Computed values

RPBE+D3 gives trigonal GaInNAs (P3m1) a density of states within about 0.2 eV of the Fermi energy of 0.097 states/eV per atom. revTPSS gives monoclinic Ti₂Hf₂CN₃ (Cm) (under biaxial strain of -0.8% in the (001) plane) a density of states within about 0.2 eV of the Fermi energy of 0.345 states/eV per atom. TPSS gives hexagonal MoZrSi (P6̄2m) a density of states within about 0.2 eV of the Fermi energy of 1.061 states/eV per atom. DFT-PBE gives Mg3Pd3As4 (P-43m) (remark: doubtful) a density of states within about 0.2 eV of the Fermi energy of 0.536 states/eV per atom. rev-vdW-DF2 predicts that trigonal VWS₂Se₂ (P3m1) (+2.4% equibiaxial strain in (0001), other strain components zero) has a density of states within about 0.2 eV of the Fermi energy of 0.335 states/eV per atom, a near-E_F spin polarization of -54.14 %, a highest spin moment of any atom of 0.746 μB, a strain energy per atom of 14.81 meV atom⁻¹ and an average in-plane stress (σ_xx + σ_yy)/2 (tensile > 0) of 5.102 GPa. DFT-PBEsol predicts that rhombohedral Cu₄NaSb₂ (R3̄m) has a density of states within about 0.2 eV of the Fermi energy of 0.257 states/eV per atom. DFT-PBEsol predicts that tetragonal Al₂Co₄NbTi (P4̄m2) (under biaxial strain of -0.5% in the (001) plane) (remark: doubtful: the average over energy may be far from the value at the Fermi level itself, and can even change the other way) has a density of states within about 0.2 eV of the Fermi energy of 0.890 states/eV per atom. DFT-PBEsol predicts that beta-strontium disilicide has a density of states within about 0.2 eV of the Fermi energy of 0.273 states/eV per atom, a G_VRH of 41.29 GPa, a Hill-averaged Young's modulus of 100.5 GPa, an E − E(P4332) of -16.25 meV atom⁻¹, a ν (Hill average) of 0.217 and a v_L (polycrystal) of 5.629 km s⁻¹. DFT (LDA) predicts that body-centered cubic niobium metal has a density of states within about 0.2 eV of the Fermi energy of 1.447 states/eV per atom and a Fermi-surface average of v_F of 5.839 10⁵ m/s. rev-vdW-DF2 predicts that trigonal AlPdAg₂ (P3m1) (pressurized to 2.5 GPa) has a density of states within about 0.2 eV of the Fermi energy of 0.368 states/eV per atom. DFT-PBE predicts that CrNbS4 (P-6m2) (+1.2% biaxial strain in the (0001) plane) (remark: doubtful) has a density of states within about 0.2 eV of the Fermi energy of 0.541 states/eV per atom. r²SCAN+rVV10 gives tetragonal InAgSi (I4mm) a density of states within about 0.2 eV of the Fermi energy of 0.400 states/eV per atom and a Fermi-surface average of v_F of 10.69 10⁵ m/s. DFT-PBE gives PtCo2Al6 (Immm) a density of states within about 0.2 eV of the Fermi energy of 0.604 states/eV per atom. DFT-PBEsol gives a 2D sheet of GeGaSbTe₄ a density of states within about 0.2 eV of the Fermi energy of 0.386 states/eV per atom. vdW-DF-C09 gives hexagonal Zr₃C₂ (P6₃/mmc) (constrained to the Ti₃C₂ lattice) a density of states within about 0.2 eV of the Fermi energy of 0.142 states/eV per atom. DFT-r2SCAN predicts that rhombohedral Ta₂NbTi₂C₅ (R3m) (pressurized to 3 GPa) has a density of states within about 0.2 eV of the Fermi energy of 0.282 states/eV per atom. DFT-PBEsol predicts that rock-salt zirconium mononitride (under biaxial strain of +1% in the (001) plane) has a density of states within about 0.2 eV of the Fermi energy of 0.333 states/eV per atom, a Fermi-surface average of v_F of 10.12 10⁵ m/s, a strain energy per atom of 4.619 meV atom⁻¹ and an average in-plane stress (σ_xx + σ_yy)/2 (tensile > 0) of 6.185 GPa. DFT-PBE gives tetragonal PbSb (P4/mmm) (remark: doubtful) a density of states within about 0.2 eV of the Fermi energy of 0.637 states/eV per atom and a Fermi-surface average of v_F of 11.00 10⁵ m/s. DFT (LDA) predicts that tetragonal Al₅Ag₃ (P4/mmm) (under biaxial strain of +3% in the (001) plane) has a density of states within about 0.2 eV of the Fermi energy of 0.352 states/eV per atom. DFT (LDA) predicts that hexagonal WTaS₄ (P6̄m2) (under biaxial strain of -1.5% in the (0001) plane) has a density of states within about 0.2 eV of the Fermi energy of 0.389 states/eV per atom, a strain energy per atom of 7.731 meV atom⁻¹ and an average in-plane stress (σ_xx + σ_yy)/2 (tensile > 0) of -4.838 GPa. DFT (LDA) predicts that monoclinic WTa₂S₆ (Cm) has a density of states within about 0.2 eV of the Fermi energy of 0.543 states/eV per atom. DFT (LDA) gives L10 FeNi (under biaxial strain of +2% in the (110) plane) a density of states within about 0.2 eV of the Fermi energy of 0.804 states/eV per atom, a Fermi-surface average of v_F of 3.668 10⁵ m/s, a near-E_F spin polarization of -8.81 %, a highest spin moment of any atom of 2.307 μB, a strain energy per atom of 6.444 meV atom⁻¹ and an average in-plane stress (σ_xx + σ_yy)/2 (tensile > 0) of 4.638 GPa. Experiment gives unstrained FeNi (alloy, Fm-3m) an ordered moment of 2.6 μB (for Fe, neutron diffuse scattering). DFT-PBEsol predicts that trigonal Pb₅Si₃ (P3m1) (pressurized to 2 GPa) has a density of states within about 0.2 eV of the Fermi energy of 0.466 states/eV per atom. DFT (LDA) predicts that trigonal Pb₂AlCo₂ (P3̄m1) (under biaxial strain of +2% in the (0001) plane) has a density of states within about 0.2 eV of the Fermi energy of 0.849 states/eV per atom, a strain energy per atom of 6.241 meV atom⁻¹ and an average in-plane stress (σ_xx + σ_yy)/2 (tensile > 0) of 2.914 GPa.